Comparing methods with experiment: highest zone-center phonon (calculated without LO-TO splitting)

hexagonal Pr2O3. Calculations give 455 cm⁻¹ with r2SCAN. Experiment gives 413 cm⁻¹ (single crystal, Raman spectroscopy).

ZrGeTe4 (Cmc21). Calculations give 239 cm⁻¹ with r²SCAN+rVV10. In the lab it is 240.8 cm⁻¹ (Raman).

rhombohedral CaC6. Calculations give 1463 cm⁻¹ with r2SCAN. Measurements give 1508 cm⁻¹ (rhombohedral stage-1 intercalation compound, 5 K, polarized Raman), 1500 cm⁻¹ (Raman scattering), 1510 cm⁻¹ (stage-1 graphite intercalation compound, 300 K, micro-Raman) and 1525 cm⁻¹ (5 K, Raman).

IO2 (P21/c). Calculations give 831 cm⁻¹ with r²SCAN+rVV10. In the lab it is 830 cm⁻¹ (Raman spectroscopy).

Ge (P63/mmc). Calculations give 133.9 cm⁻¹ with WC, 104.2 cm⁻¹ with r2SCAN, 103 cm⁻¹ with PET-OMat-S (machine-learned potential), 120.6 cm⁻¹ with PBEsol and 104.8 cm⁻¹ with PBE. In the lab it is 299 cm⁻¹ (4-layer polytype, powder, Raman).

BaTeO3 (P21/m). Calculations give 739 cm⁻¹ with B3LYP, 748 cm⁻¹ with r2SCAN, 769 cm⁻¹ with HSE06, 727.4 cm⁻¹ with PBEsol and 752 cm⁻¹ with r²SCAN+rVV10. Experiment gives 750 cm⁻¹ (infrared absorption).

La2MgSnO6 (P21/c). Calculations give 655 cm⁻¹ with r2SCAN. Measurements give 668.6 cm⁻¹ (powder, Raman).

EuB6 (Pm-3m). Calculations give 1255 cm⁻¹ with r2SCAN, 1245 cm⁻¹ with PET-OMat-S (machine-learned potential) and 1286 cm⁻¹ with PBEsol. In the lab it is 1238 cm⁻¹ (powder, A1g mode, Raman) and 1264 cm⁻¹ (single crystal, 300 K, Raman scattering).

barite (BaSO4). Calculations give 1224 cm⁻¹ with r2SCAN. In the lab it is 1167 cm⁻¹ (Raman).

CoPtO2 delafossite. Calculations give 730.6 cm⁻¹ with r2SCAN, 776 cm⁻¹ with HSE06, 709.2 cm⁻¹ with PBEsol, 638.1 cm⁻¹ with vdW-DF2 and 715.4 cm⁻¹ with PET-MAD-S 1.6 (machine-learned potential). Experiment gives 728 cm⁻¹ (delafossite, A1g, highest of Raman-active modes only, Raman scattering).

α-BiB3O6 (C2). Calculations give 1476 cm⁻¹ with r2SCAN, 1457 cm⁻¹ with PBEsol, 1450 cm⁻¹ with PET-OMAD-S (machine-learned potential), 1440 cm⁻¹ with PBE and 1500 cm⁻¹ with HSE06. In the lab it is 1484 cm⁻¹ (single crystal, 300 K, polarized infrared reflectivity).

wolframite-type MgWO4 (P2/c). Calculations give 941 cm⁻¹ with HSE06, 883 cm⁻¹ with PBE, 921 cm⁻¹ with r2SCAN, 942 cm⁻¹ with PBE0 and 901.9 cm⁻¹ with PBEsol. In the lab it is 916.8 cm⁻¹ (wolframite, 298 K, highest Raman-active mode, Ag; infrared modes not listed, Raman spectroscopy) and 917 cm⁻¹ (Raman spectroscopy).

alpha-GaGeTe. Calculations give 294 cm⁻¹ with r2SCAN, 297 cm⁻¹ with r²SCAN+D4 and 297 cm⁻¹ with r²SCAN+rVV10. Experiment gives 296 cm⁻¹ (alpha, trigonal layered, 300 K, Raman scattering).

fluorite-type LuH2 (Fm-3m). Calculations give 1231 cm⁻¹ with LDA, 1216 cm⁻¹ with HSE06, 1225 cm⁻¹ with r2SCAN, 1206 cm⁻¹ with PBEsol and 1181 cm⁻¹ with PBE. Experiment gives 1200 cm⁻¹ (powder, Raman spectroscopy).

yttrium iron garnet (Y3Fe5O12). Calculations give 711.8 cm⁻¹ with SevenNet-0 (machine-learned potential), 732 cm⁻¹ with r²SCAN+U and 729.6 cm⁻¹ with r2SCAN. Experiment gives 739 cm⁻¹ (single crystal, polarised Raman scattering).

MnAl2O4 spinel (Fd-3m). Calculations give 780 cm⁻¹ with r²SCAN+U and 754 cm⁻¹ with PBEsol+U. In the lab it is 775 cm⁻¹ (single crystal, Raman).